Calculated properties

Crystal, Space group, Method, Computed minimum direct energy gap [eV], Median ħω of optical transitions [eV], measured
Pb2ScNbO6, C2/m, M06-SX, 3.709, 7.310, "Pb2ScNbO6 (alloy, Pm-3m): band gap 3.2 eV (optical absorption edge)"